DFT results

According to r²SCAN, Er2Ni2Pb (space group Cmmm) has a formation energy of -0.56 eV per atom.
According to r²SCAN, sodium thioantimonate (space group #36) has a formation energy of -0.94 eV per atom.
According to r²SCAN+rVV10, beryllium hydroxide (space group #41) has a formation energy of -1.83 eV per atom. Experimentally, Be(OH)2 (orthorhombic, P212121) has a formation enthalpy of -905 kJ/mol.
At the r²SCAN level, silicon containing 10^20.4 gallium atoms per cm³ as grown in a 10^0 bar hydrogen ambient at 650 °C shows a base-10 logarithm of the hole concentration per cm³ of 20.40, a log10 concentration at the solubility limit (at./cm³) of 19.54 and a supersaturation expressed as a chemical potential difference of 0.351 eV.
According to PBE, BaOs2SiP (space group #107) has a formation energy of -0.53 eV per atom.
At the r²SCAN level, Mg2Zn11 (space group #200) shows an atomic volume of 15.2 Å^3/atom. In experiments on it, the volume is 16.04 Å³/atom (diffraction).
According to optB86b-vdW, Y2SnI2 (space group R-3m) has a formation energy of -1.17 eV per atom.
According to r²SCAN+rVV10, Nb2CS2 (space group R-3m) has a computed bandgap energy of 0.00 eV. In experiments on Nb2CS2 (MXene), the band gap is 0 eV (a metal, no gap).
At the PBE level, YO (space group Fm-3m) shows an atomic volume of 14.0 Å^3/atom.
At the r²SCAN level, interstitial oxygen in Nb3Re (space group #225) shows a binding energy of a single interstitial O atom of 2.49 eV, an excess volume of the cell with one added O atom over the pristine cell of 8.1 Å^3 and a change in total magnetic moment of the cell on adding one O atom of 0.00 μB.
At the PBE level, La2AlGe (space group #38) shows a total magnetic moment per atom of 0.09 μB per atom.
According to PBE, the CsPa2As3(0001) surface (space group #164) (terminated at a different atomic plane) has a surface energy γ of 0.61 J/m².